Computed values

With revPBE, we obtain for Ag4NBr (P-43m) a formation energy per atom of 0.50 eV atom⁻¹.

With PET-OMat-S (machine-learned potential), we obtain for Ti2NBr (P-6m2) (-1% (0001) biaxial strain) a strain energy Es of 3.029 meV per atom and an average in-plane stress (tensile positive) of -3.652 GPa.

Calculations on CrNb3Ti2N6 (P3m1) (+2% axial strain in the [11-20] direction) with r2SCAN yield an electronic DOS in a window of about ±0.4 eV centered on the Fermi energy of 0.392 states/eV per atom, a spin polarisation of the electronic states near the Fermi level of -4.18 % and a largest on-site spin moment of 2.583 Bohr magnetons.

With PBE, we obtain for InAg3 (P-6m2) a compression modulus of 72 GPa.

Calculations on AlSc2Y2N5 (R-3m) with MACE-MPA-0+D3(BJ) (machine-learned potential) yield a lowest optical-branch frequency at the BZ center (negative for an imaginary mode) of 92.75 cm⁻¹.

Calculations on monoclinic tungstia (P21/c) with PBEsol yield a unit-cell parameter a of 7.618 Å, a b of 7.501 Å, a lattice parameter c of 7.699 Å, a density of 7.001 g cm⁻³, a mean nearest-neighbor separation of 1.809 Å and a cell angle beta (conventional cell) of 90.37 deg. When it is measured, a = 7.297, b = 7.528, c = 7.68 Å (monoclinic, powder, P21/n setting, XRD Rietveld refinement, on the paper's own axes) and the density is 7.16 g/cm³ (crystalline, approximate).

Calculations on tetragonal caesium superoxide with r2SCAN yield an electronic DOS in a window of about ±0.2 eV centered on the Fermi energy of 2.310 states/eV per atom and an average vF of 0.926 10⁵ m/s.

With PBE+U, we obtain for MnS (manganous sulfide) (R-3m) (-2.4% (0001) biaxial strain) a largest on-site spin moment of 4.471 Bohr magnetons. Experimentally, unstrained MnS (α, Fm-3m) has an ordered moment of 5 μB (for Mn, 4.2 K).

With PET-OMAD-S (machine-learned potential), we obtain for Ni3Ag3In2 (R3m) (at 3 GPa) a mean atomic volume of 14.8 Å^3/atom.

Calculations on GeSiO4 (P21) with GW (G0W0@PBE) yield a calculated Eg of 7.30 eV.

Calculations on hcp elemental iron (sheared by +1.12% between the [1-100] and [11-20] axes) with PET-OMat-S (machine-learned potential) yield a strain energy Es of 0.567 meV per atom and a shear stress τ of 1.564 GPa.

With PBEsol, we obtain for InGaAlP3 (P3m1) a mean atomic volume of 21.9 Å^3/atom.

Calculations on a 2D sheet of SnTiS3Se (both in-plane lattice constants changed by +2%) with LDA yield an electronic DOS in a window of about ±0.2 eV centered on the Fermi energy of 0.198 states/eV per atom, a strain energy Es of 6.628 meV per atom and a mean in-plane stress (σxx + σyy)/2 (negative in compression) of 1.574 N/m.

With r2SCAN, we obtain for ScAlN2 (P-6m2) a direction-averaged hole mass mh (harmonic mean) of 0.401 m_0.

With PBE, we obtain for a 2D sheet of MoCrO6 an electronic DOS in a window of about ±0.2 eV centered on the Fermi energy of 0.153 states/eV per atom.

With PBEsol, we obtain for CsCl-type indium(II) selenide a mean atomic volume of 22.6 Å^3/atom.

With PBEsol, we obtain for In4N3As (Pmm2) a maximum distance from In to its first-shell neighbors of 2.215 Å.

With B3LYP, we obtain for AsNbS4 (I-4) a calculated Eg of 0.96 eV.

Calculations on ThRu2 (Fd-3m) (+2% biaxial strain in the (001) plane) with CHGNet 0.3.0 (machine-learned potential) yield a mean atomic volume of 18.8 Å^3/atom. In experiments on unstrained ThRu2 (Fd-3m), the volume is 18.67 Å³/atom (diffraction).

Calculations on WZ indium monophosphide (sheared by +2.25% between the [11-20] and [1-100] axes) with Vashishta (force field) yield a strain energy Es of 1.264 meV per atom and a shear stress τ of 0.687 GPa.

With PBE, we obtain for SrF2 (strontium difluoride) (Pnma) (sheared by +2.4% between the [001] and [010] axes) a lowest optical-branch frequency at the BZ center (negative for an imaginary mode) of 52.14 cm⁻¹, an orientationally averaged electronic relative permittivity εr,∞ of 2.368 and a directionally averaged long-wavelength refractive index of 1.539. Measurements on unstrained SrF2 (PbCl2 type, Pnma) find a refractive index of 1.482 (at 589 nm). Measurements on unstrained SrF2 (fluorite, Fm-3m) find an electronic permittivity of 2.07.

Calculations on In8P5Sb3 (Pm) with PET-MAD-S 1.6 (machine-learned potential) yield a lowest optical-branch frequency at the BZ center (negative for an imaginary mode) of 34.79 cm⁻¹.

With WC, we obtain for Co3TaZr2 (Cm) a magnetization M of 0.16 μ_B/atom.

With PBEsol, we obtain for Fe2Ba2OS2F2 (I4/mmm) a unit-cell parameter a of 4.045 Å, a lattice parameter c of 19.10 Å, a density of 5.362 g cm⁻³, a mean nearest-neighbor separation of 2.402 Å, a minimum distance from S to its nearest neighbors of 2.575 Å and a maximum distance from S to its first-shell neighbors of 2.575 Å. In the lab, it shows a = 4.124, c = 19.088 Å.